{"compound": "Zn2MoO4(TeO3)", "space_group": "P21", "observed": "volume = 14.14 Å³/atom (293 K, diffraction)", "method": "optB86b-vdW", "cell volume per atom [Å³ per atom]": 14.2}
{"compound": "iron orthotitanate", "space_group": "Imma", "observed": "Fe2TiO4 (Fd-3m): volume = 11.14 Å³/atom (diffraction)", "method": "revPBE+D3", "remark": "D3 may have made this false", "cell volume per atom [Å³ per atom]": 10.6}
{"compound": "ScAu2", "space_group": "I4/mmm", "method": "DFT-r2SCAN", "cell volume per atom [Å³ per atom]": 18.3}
{"compound": "K3NaSn3Se8", "space_group": "P4/nbm", "method": "optB86b-vdW", "unit-cell parameter a [Å]": 8.101, "lattice parameter c [Å]": 13.762}